DFT results

formula	space group	system	theory	result	experiment
Sc4O5S	P-3m1	(0001) surface	DFT-r2SCAN	ionization energy calculated with the slab's functional 5.55 eV; electron affinity calculated with the slab's functional 3.17 eV	-
LaS	P6_3/mmc	-	DFT-r2SCAN	ΔE_f -2.2 eV/atom	LaS (Fm-3m): formation enthalpy -455 kJ/mol (298 K, thermochemical tables)